PtAl3 [P63/mmc, no. 194]
functional: r²SCAN
V/N: 15.7 Å³/atom

PdHgCu3 [C2/c]
functional: r²SCAN
V/N: 13.9 Å³/atom

Hf2Co2Cu [P4/mbm, no. 127]
functional: PET-OMat-S (machine-learned potential)
V/N: 15.2 Å³/atom

TaWIr6 [P-6m2, no. 187]
functional: MACE-MPA-0 (machine-learned potential)
V/N: 14.9 Å³/atom

MgZn7O8 [Cm], -1.6% biaxial strain in the (100) plane
functional: PBEsol
V/N: 11.7 Å³/atom

La3In3ZrTe8 [R-3m, no. 166]
functional: r²SCAN
V/N: 37.9 Å³/atom

BaCa5O6 [C2/m], -1.5% biaxial strain in the (001) plane
functional: rigid-ion Morse (force field)
V/N: 14.5 Å³/atom

CuSbF6 [Fm-3m, no. 225]
functional: SevenNet-l3i5 (machine-learned potential)
V/N: 16.8 Å³/atom

V2NbGe2 [P4/mbm, no. 127]
functional: MACE-MPA-0 (machine-learned potential)
V/N: 15.0 Å³/atom

Pt3Ni4Ge4 [P3m1, no. 156], uniaxial strain ε = +1.6% along [0001]
functional: PBEsol
V/N: 14.0 Å³/atom

Sc5Ge3 [P63/mcm, no. 193], uniaxial strain ε = +1.6% along [1-100]
functional: HSE06
V/N: 20.3 Å³/atom

Mn5Fe [Cm, no. 8]
functional: PET-OMat-S (machine-learned potential)
V/N: 10.6 Å³/atom

USb [Fm-3m]
functional: HSE06
V/N: 32.6 Å³/atom
experimental value: volume = 29.85 Å³/atom (diffraction)

L10 FeNi
functional: LDA
V/N: 10.3 Å³/atom
experimental value: volume = 11.49 Å³/atom (diffraction)

Ag2InF5 [Cmcm, no. 63], +1% biaxial strain parallel to (010)
functional: PBEsol
V/N: 17.3 Å³/atom

MnRuBr6 [C2/m]
functional: rev-vdW-DF2
V/N: 26.2 Å³/atom

NaGaGeO4 [I-4, no. 82]
functional: r²SCAN
V/N: 14.3 Å³/atom

Ti2SbBi [R-3m, no. 166]
functional: PBEsol
V/N: 22.0 Å³/atom

Hf5RhIr4 [P4/mmm, no. 123]
functional: MACE-MPA-0 (machine-learned potential)
V/N: 17.5 Å³/atom

LiCd2InSe4 [I-42m], -3% biaxial strain in the (001) plane
functional: PET-OMat-S (machine-learned potential)
V/N: 27.8 Å³/atom

Be2STe [Pmc21, no. 26]
functional: r2SCAN50
V/N: 17.9 Å³/atom

MnPt2Se6 [C2/m], no spin
functional: r2SCAN+rVV10
V/N: 21.3 Å³/atom

C24H14N2O2Te2 [P21/c, no. 14]
functional: rVV10
V/N: 10.7 Å³/atom

MoWPt4 [C2/m, no. 12], +1.6% biaxial strain parallel to (100)
functional: r²SCAN
V/N: 15.5 Å³/atom

ZrTiPd2Si2 [R3m, no. 160]
functional: r2SCAN-L
V/N: 17.8 Å³/atom

Cd4Sn3Se2Te5 [R3m]
functional: PET-OMat-S (machine-learned potential)
V/N: 29.0 Å³/atom

Sn2GeSeTe2 [P3m1, no. 156], -2% biaxial strain parallel to (0001)
functional: PBEsol
V/N: 27.3 Å³/atom

B2AsN [R3m, no. 160]
functional: LDA
V/N: 9.4 Å³/atom

W6PtRh [P4/mmm, no. 123]
functional: MACE-MPA-0 (machine-learned potential)
V/N: 15.6 Å³/atom

In2TeS4 [C2/m]
functional: PET-OMat-S+D3(BJ) (machine-learned potential)
V/N: 25.4 Å³/atom

La2O3 [Pnma]
functional: PBEsol
V/N: 15.4 Å³/atom
experimental value: La2O3 (Ia-3): volume = 18.62 Å³/atom (diffraction)

SrCaY4O8 [F-43m, no. 216], -0.8% biaxial strain parallel to (001)
functional: r²SCAN
V/N: 16.2 Å³/atom